Calculated properties

Zr4C3As (No. 194)
functional: r2SCAN
modulus of rigidity (G): 135 GPa
modulus of elasticity: 329 GPa

LiBi3O8 (P21/c)
functional: r2SCAN
modulus of rigidity (G): 54 GPa
modulus of elasticity: 140 GPa

Ti8C2N5 (No. 71)
functional: r2SCAN
modulus of rigidity (G): 174 GPa
modulus of elasticity: 426 GPa

Sr2ScGaSe5 (No. 36)
functional: r2SCAN
modulus of rigidity (G): 25 GPa
modulus of elasticity: 63 GPa

Bi2O3 (P-421c)
functional: r2SCAN
modulus of rigidity (G): 30 GPa
modulus of elasticity: 71 GPa
observed: Bi2O3 (β (tetragonal)): Young's modulus = 90 GPa (490 nm film on fused quartz, (021) oriented, nanoindentation)

cubic GeTe (Fm-3m)
functional: r²SCAN+rVV10
modulus of rigidity (G): 48 GPa
modulus of elasticity: 110 GPa
observed: GeTe (R3m): shear modulus = 20 GPa (resonant ultrasound spectroscopy at room temperature); GeTe (rhombohedral, R3m): Young's modulus = 58.5 GPa (ceramic, 300 K, derived from ultrasonic sound velocities)

BeZnAsI (P21/m)
functional: r²SCAN+rVV10
modulus of rigidity (G): 19 GPa
modulus of elasticity: 47 GPa

Ru2TaGe (I4/mmm)
functional: r2SCAN
modulus of rigidity (G): 90 GPa
modulus of elasticity: 242 GPa

K2W7S16 (Pc)
functional: r²SCAN+rVV10
modulus of rigidity (G): 16 GPa
modulus of elasticity: 40 GPa

lithium gallium nitride (Li3GaN2) (No. 206)
functional: r2SCAN
modulus of rigidity (G): 97 GPa
modulus of elasticity: 224 GPa

Ga7As3O18 (No. 2)
functional: r²SCAN+rVV10
modulus of rigidity (G): 76 GPa
modulus of elasticity: 193 GPa

Bi3Sc2Al3O12 (No. 230)
functional: r2SCAN
modulus of rigidity (G): 73 GPa
modulus of elasticity: 190 GPa

ordered Cd0.5Zn0.5SnO3 (No. 148)
functional: r2SCAN
modulus of rigidity (G): 35 GPa
modulus of elasticity: 98 GPa

CsCdZn3Ga3Al2Te3Se9 (No. 1)
functional: r²SCAN+rVV10
modulus of rigidity (G): 20 GPa
modulus of elasticity: 52 GPa

RhPtGe (No. 216)
functional: r2SCAN
modulus of rigidity (G): 68 GPa
modulus of elasticity: 185 GPa

Cr3Pt2N2 (No. 164)
functional: r2SCAN
modulus of rigidity (G): 111 GPa
modulus of elasticity: 285 GPa

La2AgPO2 (No. 12)
functional: r2SCAN
modulus of rigidity (G): 23 GPa
modulus of elasticity: 61 GPa

Ni3Ga2GeSi3 (No. 59)
functional: r2SCAN
modulus of rigidity (G): 63 GPa
modulus of elasticity: 164 GPa

Ac2Mo3O12 (No. 15)
functional: r2SCAN
modulus of rigidity (G): 27 GPa
modulus of elasticity: 69 GPa

NiPt6Ga2 (No. 12)
functional: r2SCAN
modulus of rigidity (G): 48 GPa
modulus of elasticity: 133 GPa

ordered NiGe0.25Si0.75 (No. 11)
functional: r2SCAN
modulus of rigidity (G): 85 GPa
modulus of elasticity: 220 GPa

Li2CuSbS4 (No. 121)
functional: r2SCAN
modulus of rigidity (G): 20 GPa
modulus of elasticity: 52 GPa

Si15C17 (No. 6)
functional: r2SCAN
modulus of rigidity (G): 208 GPa
modulus of elasticity: 480 GPa

Sc2Mg7Sn (No. 123)
functional: r2SCAN
modulus of rigidity (G): 25 GPa
modulus of elasticity: 63 GPa

Ti2Fe3Si (P63/mmc)
functional: r2SCAN
modulus of rigidity (G): 112 GPa
modulus of elasticity: 274 GPa

hafnium(IV) oxide (HfO2) (No. 60)
functional: r2SCAN
modulus of rigidity (G): 83 GPa
modulus of elasticity: 217 GPa
observed: HfO2 (P21/c): shear modulus = 109.2 GPa (powder, sonic resonance at room temperature), Young's modulus = 283.6 GPa (powder, sonic resonance at room temperature)

AlZrTe2 (No. 164)
functional: r2SCAN
modulus of rigidity (G): 26 GPa
modulus of elasticity: 62 GPa

Cs2RbSc9Hf6N18 (No. 162)
functional: r2SCAN
modulus of rigidity (G): 104 GPa
modulus of elasticity: 259 GPa

Ta2Te2O11 (P21/c)
functional: r2SCAN
modulus of rigidity (G): 98 GPa
modulus of elasticity: 232 GPa

RbY2Sc2Hf2B10O2 (No. 187)
functional: r2SCAN
modulus of rigidity (G): 133 GPa
modulus of elasticity: 316 GPa

Zr3TiN5 (No. 8)
functional: r2SCAN
modulus of rigidity (G): 120 GPa
modulus of elasticity: 303 GPa

NaAlGeO4 (No. 33)
functional: r2SCAN
modulus of rigidity (G): 30 GPa
modulus of elasticity: 75 GPa